Calculations on MgSnP2O8 (C2/m) (-1.5% biaxial strain in the (100) plane) with mTASK yield a computed minimum vertical band gap of 5.157 eV. Calculations on the calcium strontium sulfide CaSr3S4 (P4/mmm) ((100) biaxial strain, ε_∥ = +3%, ε_⊥ = 0) with r2SCAN yield a computed E_gap of 2.92 eV. Calculations on CaPbCdO2Br2 (Cm) with r2SCAN yield a lowest zone-centre optic mode frequency (negative when imaginary) of 47.79 cm^-1. Calculations on WPt5 intermetallic (P-62m) (pressure: 3 GPa) with HSE06 yield a computed E_gap of 0.00 eV. With MS-PBEl, we obtain for Mg2Zn2S3Te (Amm2) (-3.6% uniaxial strain along [010]) an energy difference ΔE with respect to the unstrained lattice of 7.815 meV per atom and a uniaxial stress σ (positive in tension) of -3.002 GPa. With bond-order (force field), we obtain for the cadmium zinc telluride CdZn2Te3 (Cc) ((001) biaxial strain, ε_∥ = +1.5%, ε_⊥ = 0) an energy difference ΔE with respect to the unstrained lattice of 4.589 meV per atom and a ⟨σ_∥⟩ (tension positive) of 1.598 GPa. Calculations on the barium lanthanum zinc silicide BaLaZn2Si2 (C2/m) with r2SCAN yield a density of states within about 0.4 eV of the Fermi energy of 0.470 states/eV per atom. As measured, unstrained Si3N4 (amorphous) has a band gap of 5.0 eV (stoichiometric). Calculations on β-Si3N4 (uniaxial [11-20] strain of -0.75%) with PBEsol yield a computed E_gap of 4.15 eV. As measured, Ga2AlN3 (alloy, P63mc) has a band gap of 4.09 eV (film, photoluminescence peak). With r2SCAN, we obtain for the gallium aluminum nitride Ga2AlN3 (I-4m2) (uniaxial [110] strain of +1.6%) a computed minimum vertical band gap of 2.831 eV. Experimentally, unstrained BP (F-43m) has a thermal conductivity of 490 W/(m K) and a thermal conductivity of 350 W/(m K) (300 K). Experimentally, unstrained BP (cubic, F-43m) has a thermal conductivity of 500 W/(m K) (298 K). Calculations on zinc-blende BP (F-43m) (-1.2% uniaxial strain along [001]) with PET-OMAD-S (machine-learned potential) yield a Tr(κ_L)/3 at room temperature of 461.4 W m-1 K-1, a κ_lat ⊥ c at room temperature of 467.8 W m-1 K-1, a phonon thermal conductivity along the c-axis at room temperature of 448.6 W m-1 K-1 and an average κ_L at room temperature (isotopically pure) of 512.4 W m-1 K-1. In experiments on LiTaO3 (R3c), the volume is 10.56 Å³/atom (diffraction). Calculations on LiTaO3 (Pm-3m) with r2SCAN yield a volume of 12.1 A^3/atom. With HSE06, we obtain for Cd3PClI2 (Pm) a computed E_gap of 2.11 eV. Calculations on YIn3GaN5 (R3m) with PET-OMAD-S (machine-learned potential) yield a volume of 15.2 A^3/atom. Calculations on CdSiBr6 (R-3) with PBEsol (remark: without LO-TO splitting) yield a highest Γ-point phonon frequency of 306 cm^-1. Calculations on the barium strontium molybdenum oxide BaSrMo2O8 (Pm) ((100) biaxial strain, ε_∥ = +1.6%, ε_⊥ = 0) with PBEsol yield a lowest zone-centre optic mode frequency (negative when imaginary) of 37.41 cm^-1. With r2SCAN, we obtain for the rubidium beryllium fluoride RbBe2F5 (C2) (remark: without LO-TO splitting) a highest Γ-point phonon frequency of 970 cm^-1.